Simulation summary

At the revTPSS level, half-Heusler ErPdSb shows a unit-cell edge length a of 6.477 Å. Experimentally, ErPdSb (F-43m) has a = 6.472 Å (single crystal, single-crystal X-ray diffraction).